* tetragonal GaPO4 (gallium phosphate) (space group I-4), +1.5% uniaxial strain along [110], other dimensions held: r2SCAN calculated direct band gap 5.731 eV [expt.: unstrained GaPO4 (P3121): band gap 7.1 eV]
* In3Ga2AsP4 (space group Imm2): r2SCAN hole conductivity effective mass (directional harmonic mean) 0.183 m₀